DFT results

formula & space group & system & method & result & experiment \\
\hline
TaSiAs & P4/nmm & - & BLYP & electronic DOS in a window of about ±0.2 eV centered on the Fermi energy 0.287 states/eV per atom & - \\
Li4TaBiV2O12 & R3 & - & optB86b-vdW+U & theoretical lowest direct band-gap energy E$_{dir}$ 1.682 eV & - \\
GaVSn2 & R3m & - & rev-vdW-DF2 & atomic volume 21.0 Å3/atom & - \\
In3P2As & I-4m2 & - & PET-OMAD-S (machine-learned potential) & softest optical mode frequency at q = 0 (negative if unstable) 55.14 1/cm & - \\
cubic perovskite rubidium trifluoromanganate & Pm-3m & on the lattice of RbVF3 & PBE & maximum site-projected spin moment 4.494 Bohr magnetons & - \\
LiMg$_6$MnO$_8$ & P4/mmm & - & PBEsol & atomic volume 9.2 Å3/atom & - \\
NbW$_3$ & Cmmm & - & SevenNet-l3i5 (machine-learned potential) & atomic volume 16.7 Å3/atom & - \\
ordered Hf$_{0.5}$Zr$_{0.5}$O$_2$ & P2$_1$/c & - & PBE & density ρ 7.172 g/cm³; average nearest-neighbor distance 2.099 angstrom; lattice constant a 5.859 angstrom; lattice parameter b 4.880 angstrom; c-axis length 5.858 angstrom; cell angle beta (conventional cell) 112.7 degrees & - \\
In$_2$Al$_2$P$_3$As & R3m & - & SevenNet-0 (machine-learned potential) & atomic volume 24.2 Å3/atom & - \\
CuS & P42/mmc & +1.6% uniaxial strain along [100] & MACE-MPA-0 (machine-learned potential) & atomic volume 18.2 Å3/atom & unstrained CuS (P63/mmc): volume 17.01 Å³/atom (diffraction) \\
HfZrTi$_2$Se$_8$ & Pmm2 & +1% biaxial strain in the (001) plane & PBEsol & atomic volume 23.7 Å3/atom & - \\
BaSnO$_2$ & R3m & - & PBEsol & hole eff. mass (directional harmonic avg.) 1.112 m_0 & - \\